Calculated properties

Q: What does PBEsol give for Zr2NiS4 [Cm] (-3% uniaxial strain along [010])?
A: The volume is 18.3 Å³ per atom.

Q: What does PBEsol give for Sn3Zn3Se5Te [P3m1]?
A: The formation energy is -0.36 eV per atom.

Q: What does HSE06 give for WOBr2I2 [P-1] (ordering with P-1 symmetry, 71% of pairs unlike)?
A: The calculated band gap is 0.81 eV.

Q: What does PET-OMat-S (machine-learned potential) give for Hf6AlGaN [P3m1] (on the lattice of Hf6InGaN)?
A: The bulk modulus is 112 GPa.

Q: What does r²SCAN give for AuBe5-type UNi5 (+4.5% biaxial (111) strain at constant perpendicular cell length)?
A: The energy relative to the unstrained cell is 65.92 meV/atom and the mean in-plane stress, positive in tension is 16.76 GPa.

Task: estimate the PBEsol result for Li5HCl4 [I4/mmm].
Answer: bulk modulus 34 GPa

Task: estimate the AM05 result for MoPt3 [Pm-3m] (+0.75% (001) biaxial strain).
Answer: volume 15.0 Å³ per atom

Q: What does HSE06 give for W7Co6 [R-3m] (+2.4% biaxial (10-10) strain at constant perpendicular cell length)?
A: The density of states within about 0.4 eV of the Fermi level is 0.524 states/eV per atom.

Task: estimate the PBE0 result for HgPb4S3Se2 [I4/mmm].
Answer: calculated band gap 1.52 eV

Q: What does HSE06 give for Sc2AsSb [R-3m] (-0.75% (10-10) biaxial strain)?
A: The density of states within about 0.2 eV of the Fermi level is 0.117 states/eV per atom.

Q: What does rev-vdW-DF2 give for WSe2 [Pa-3] (P = 8 GPa)?
A: The volume is 18.9 Å³ per atom.
As measured, WSe2 (P63/mmc) at ambient pressure has a volume of 20.26 Å³/atom (diffraction).

Q: What does SevenNet-0 (machine-learned potential) give for Al3Se3S [R-3m]?
A: The elastic constant C44 is 23.99 GPa, the Poisson's ratio (Hill average) is 0.329, the longitudinal speed of sound in a polycrystal is 5.155 km/s, the transverse speed of sound in a polycrystal is 2.601 km/s and the elastic Debye temperature is 314.7 K.